Benchmark for SrMgSn (Pnma)

### Volume
| source | value | notes |
|---|---|---|
| mBEEF | 29.58 Å³/atom | calculated |
| GGA-PBE | 30 Å³/atom | calculated |
| HSE06 | 29.62 Å³/atom | calculated |
| r2SCAN+rVV10 | 29.23 Å³/atom | calculated |
| SevenNet-l3i5 (machine-learned potential) | 30.13 Å³/atom | calculated |
| PET-OMat-S (machine-learned potential) | 29.94 Å³/atom | calculated |
| PET-OMAD-S (machine-learned potential) | 28.71 Å³/atom | calculated |
| r²SCAN | 29.61 Å³/atom | calculated |
| N12 | 28.51 Å³/atom | calculated |
| MACE-MPA-0 (machine-learned potential) | 29.56 Å³/atom | calculated |
| GGA-PBEsol | 28.71 Å³/atom | calculated |
| LDA | 27.55 Å³/atom | calculated |
| expt. | 29.35 Å³/atom | diffraction |